Calculated properties

When SiO2 (space group I4/m) is calculated with r2SCAN, the calculated min. direct gap is 7.393 eV. When SiO2 (P42/mnm) is measured, the optical gap is 8.75 eV (single crystal, 290 K, optical absorption threshold).

When Cs2Li4BiSb (space group Pmm2) is calculated with PBEsol, the softest optical mode frequency at q = 0 (negative if unstable) is 32.26 cm-1.